With rev-vdW-DF2, we obtain for SnBrF3 (Cmc21) a volume of 21 Å³ per atom. Calculations on TlYTe$_2$ (R$\bar{3}$m) with r²SCAN yield a volume of 35 Å³ per atom. Experimentally, CdIn2Te4 (I-4) has a volume of 34.10 Å³/atom (diffraction). With r²SCAN, we obtain for defect chalcopyrite CdIn$_2$Te$_4$ (I$\bar{4}$) a volume of 36 Å³ per atom. With HSE, we obtain for Rb$_2$AgSbCl$_6$ (Fm$\bar{3}$m) a volume of 31 Å³ per atom. With r²SCAN, we obtain for YTiNbO$_6$ (Cm) a volume of 13 Å³ per atom. Measurements on Ag2CrO4 (Pnma) find a volume of 13.99 Å³/atom (diffraction). With r²SCAN+rVV10, we obtain for orthorhombic Ag$_2$CrO$_4$ a volume of 13 Å³ per atom. With BEEF-vdW, we obtain for Ca3N (P-3m1) a volume of 28 Å³ per atom. With GGA-PBEsol, we obtain for ordered NaNiGe$_{0.5}$Si$_{0.5}$ (P4mm) a volume of 18 Å³ per atom. Calculations on Hf$_2$MoB$_2$ (P4/mbm) with r²SCAN yield a volume of 13 Å³ per atom. With GGA-PBE, we obtain for CaCuGeH (P$\bar{6}$m2) a volume of 15 Å³ per atom. With r²SCAN+rVV10, we obtain for NaHgSb (P63mc) a volume of 26 Å³ per atom. Calculations on LiSrBi (P$\bar{6}$m2) with HSE yield a volume of 30 Å³ per atom. Calculations on Ag$_3$AsI$_6$ (C2/m) with r²SCAN+rVV10 yield a volume of 32 Å³ per atom. With GGA-PBEsol, we obtain for Sc$_2$SCl$_2$ (P$\bar{3}$m1) a volume of 21 Å³ per atom. With r²SCAN, we obtain for cubic TiAl$_3$ a volume of 15 Å³ per atom. Calculations on full-Heusler HoPd₂Bi with r²SCAN yield a volume of 20 Å³ per atom. As measured, Na2S2O8 (P-1) has a volume of 12.66 Å³/atom (150 K, diffraction). With r²SCAN, we obtain for Na$_2$S$_2$O$_8$ (P$\bar{1}$) a volume of 13 Å³ per atom. With rev-vdW-DF2, we obtain for Hg$_3$(SO$_4$)S$_2$ (Cm) a volume of 19 Å³ per atom. With r²SCAN, we obtain for Na5InO4 (P-42m) a volume of 15 Å³ per atom. Measurements on La2WO6 (Pmn21) find a volume of 15.04 Å³/atom (298 K, diffraction). With r²SCAN, we obtain for La$_2$WO$_6$ (P2$_1$2$_1$2$_1$) a volume of 15 Å³ per atom. Calculations on CaOs$_2$P$_2$ (I4/mmm) with r²SCAN yield a volume of 16 Å³ per atom. With r²SCAN, we obtain for GeICl (P2$_1$/m) a volume of 37 Å³ per atom. With r²SCAN, we obtain for NaZn$_4$SnAs$_2$ (P$\bar{6}$m2) a volume of 21 Å³ per atom. With r²SCAN, we obtain for LiPt8Ga16 (Fm-3m) a volume of 17 Å³ per atom. With r²SCAN+rVV10, we obtain for LiMo$_3$Se$_3$ (Imma) a volume of 20 Å³ per atom. Calculations on LiAgBr$_2$ (R$\bar{3}$m) with r²SCAN yield a volume of 23 Å³ per atom. Calculations on AgOsO2Cl2 (Amm2) with r²SCAN yield a volume of 18 Å³ per atom. With r²SCAN, we obtain for PdBeAs (P4/nmm) a volume of 14 Å³ per atom. Experiment gives Na2S2 (R-3m) a volume of 26.23 Å³/atom (diffraction). Calculations on Na$_2$S$_2$ (Pnnm) with r²SCAN yield a volume of 24 Å³ per atom. With r²SCAN+rVV10, we obtain for Na$_2$AlBS$_4$ (I$\bar{4}$) a volume of 19 Å³ per atom. Calculations on NaCaBi (Pnma) with r²SCAN yield a volume of 31 Å³ per atom. With r²SCAN, we obtain for IrAl$_3$ (Pm$\bar{3}$n) a volume of 14 Å³ per atom.